Hg$_{3}$Be$_{2}$Se$_{4}$Te (Imm2, orthorhombic); r²SCAN; formation energy -0.42 eV/atom
ordered RbTe$_{0.75}$Se$_{0.25}$ (Pm, monoclinic), (001) biaxial strain, ε = +1.5%; rMS-RPBEl; electron effective mass 1.06 m_e
CrB-type YGe (Cmcm, orthorhombic); GGA-PBEsol; transverse speed of sound in a polycrystal 3.115 km/s; elastic Debye temperature 366.2 K
Mo$_{5}$Al$_{2}$C$_{3}$ (R$\bar{3}$m, rhombohedral); r²SCAN; formation energy -0.13 eV/atom
ordered W$_{0.25}$Mo$_{0.75}$Se$_{2}$ (P$\bar{6}$m2, hexagonal), (0001) in-plane biaxial strain of -3%, no out-of-plane cell relaxation; M06-SX; calculated smallest direct gap 2.433 eV
Ba$_{4}$Hf$_{3}$Se$_{10}$ (I4/mmm, tetragonal); r²SCAN; formation energy -1.93 eV/atom
CaIn (Pm$\bar{3}$m, cubic), keeping the CaLi lattice; DFT-LDA; calculated band gap 0.00 eV
MoCoB$_{2}$ (Pnma, orthorhombic); SevenNet-l3i5 (machine-learned potential); formation energy -0.44 eV/atom
LuCuMgAs$_{2}$ (P3m1, trigonal); GGA-PBEsol; formation energy -0.76 eV/atom
CaMgCo$_{2}$Si$_{2}$ (P$\bar{3}$m1, trigonal), under an applied pressure of 3 GPa; SCAN+rVV10; magnetic moment 0.18 μB/atom
GdCdAsO (P4/nmm, tetragonal); LDA+U+SOC; magnetic moment 1.74 μB/atom
T′-lanthanum cuprate, +5.4% shear, axes [001] and [110]; GGA-PBEsol; density of states within about 0.2 eV of the Fermi level 0.150 states/eV per atom; energy relative to the unstrained cell 6.069 meV/atom; shear stress 2.570 GPa
GdAlH$_{6}$ (R$\bar{3}$m, rhombohedral); PBEsol+SOC; magnetic moment 0.87 μB/atom
LaFe2Ga (P63/mmc), spins alternating (11-20) planes; GGA-PBEsol; volume 18.3 Å³/atom
C$_{2}$Cl$_{4}$N$_{3}$P (Cmcm, orthorhombic), -1% [001] uniaxial strain; HSE06+D3; volume 20.4 Å³/atom
manganese(II) sulfate (Cmcm, orthorhombic), (001) biaxial strain, ε = -2.4%; r²SCAN; lattice constant a 5.159 Å; lattice constant b 7.866 Å; lattice constant c 6.970 Å; density 3.546 g/cm³; mean distance to the nearest neighbour 1.577 Å; shortest distance from O to its first shell of neighbours 1.461 Å [lab value: MnSO4 (Cmcm): a = 5.267, b = 8.046, c = 6.848 Å (diffraction, on the paper's own axes); unstrained MnSO4 (α, Cmcm): density 3.47 g/cm³ (X-ray density, from lattice constants)]
KInBr$_{3}$ (R3, rhombohedral); DFT-LDA; hole mass (harmonic mean over directions) 0.963 m_e
BaAg$_{2}$GaSe$_{4}$ (I$\bar{4}$2m, tetragonal); HSE; density of states within about 0.2 eV of the Fermi level 0.334 states/eV per atom
InGaSTe (Ima2, orthorhombic), under an applied pressure of 6 GPa; rSCAN; calculated band gap 0.00 eV
ScAlGe (Cmcm); PET-MAD-S 1.6 (machine-learned potential); volume 17.9 Å³/atom
ordered Mo$_{0.25}$W$_{0.75}$Te$_{2}$ (Pm, monoclinic); rVV10; density of states within about 0.4 eV of the Fermi level 0.305 states/eV per atom
Mg5HgS4Se2 (P3m1); MGGAC; hole mass (harmonic mean over directions) 0.604 m_e; median energy of the optical transitions 7.636 eV
EuRuAs (P4/nmm, tetragonal); rVV10; transverse speed of sound in a polycrystal 2.228 km/s; elastic Debye temperature 266.0 K
Al$_{7}$AsSb$_{6}$ (I$\bar{4}$m2, tetragonal); r²SCAN; formation energy -0.29 eV/atom
VCo (Pm-3m); DFT-LDA; density of states within about 0.2 eV of the Fermi level 1.476 states/eV per atom; mean Fermi velocity 2.449 10⁵ m/s; spin polarisation near the Fermi level 28.85 %; largest spin moment on one atom 1.054 μB; magnetocrystalline anisotropy (positive for an easy axis) 0.000 meV/atom; magnetocrystalline anisotropy per volume (positive for an easy axis) 0.000 MJ/m³
cobalt iodide, two-dimensional crystal, keeping the CdI$_{2}$ lattice; HSE; calculated band gap 2.97 eV
Li2MgSn (F-43m); revTPSS; density of states within about 0.2 eV of the Fermi level 0.089 states/eV per atom
CoPt$_{2}$NiAl$_{4}$ (Cmmm, orthorhombic); r²SCAN; volume 12.9 Å³/atom
C4H3BrN2 (P21/c), at 3 GPa; r²SCAN+D3(BJ); calculated band gap 3.10 eV
Au5Cd (P-62m), on the lattice of Au5Zn; OFR2; calculated band gap 0.00 eV
FePb$_{2}$TaO$_{6}$ (I4/m, tetragonal); PBEsol+SOC (remark: not the ground state); largest spin moment on one atom 3.984 μB; largest orbital moment on one atom, in size 0.021 μB [lab value: FePb2TaO6 (alloy, R3m): ordered moment 3.08 μB (for Fe, 10 K, neutron powder diffraction)]
SPF$_{3}$ (Pnma, orthorhombic); rev-vdW-DF2; formation energy -0.78 eV/atom